DFT results

| crystal | symmetry | system | method | remark | result | observed |
|---|---|---|---|---|---|---|
| O1-NiO2 | P-3m1 | Mg substituting for Ni, 1 in 9 | r2SCAN+D3(BJ) | - | unit cell dimension a 2.807 Å; lattice constant c 4.201 Å; average nearest-neighbor distance at the 6-coordinate dopant site 1.999 Å; ΔV_atom/V_atom -2.029 % | - |
| In2GeTe6 | C2/c | - | HSE06 | doubtful: it includes the strain energy of another functional's geometry | enthalpy of formation -0.19 eV/atom | - |
| LaCoPoO6 | P312 | (11-20) surface, 5.2 Å film | vdW-DF2 | - | highest spin magnetic moment among all atomic sites 1.185 Bohr magnetons | - |
| PtGeS(100) surface | Pca21 | t_film = 5.9 Å | LDA | - | ionization energy 5.95 eV | - |
| manganese aluminum | Pm-3m | - | GGA-PBEsol | - | DOS within ~0.4 eV of EF 0.994 states/eV per atom; electron spin polarization in an energy window around EF -75.88 %; highest spin magnetic moment among all atomic sites 1.844 Bohr magnetons; magnetocrystalline anisotropy K per atom (K > 0 for an easy axis) 0.000 meV per atom; K_MCA (> 0 for an easy axis) 0.000 MJ/m³; μ_orb of the most magnetic element 0.040 Bohr magnetons | MnAl (P4/mmm): magnetic anisotropy constant 1.7 MJ/m³; MnAl (τ, P4/mmm): ordered moment 1.94 μB (for Mn) |
| TiNi8(100) surface | I4/mmm | t_film = 3.7 Å | GGA-PBEsol | - | surface formation energy 2.82 J m-2 | - |
| GaAlAs2 | Pm | neutral v(Ga) center (site 3 of 3), supercell size: 48 atoms | HSE06 | - | computed largest Eg near the Fermi energy 1.695 eV; computed E_LUMO − E_HOMO 0.000 eV | - |
| A15 Cr3Ir | - | Nb(Cr) center, substituted fraction x = 1/24 | GGA-PBEsol | - | DOS within ~0.4 eV of EF 1.349 states/eV per atom | - |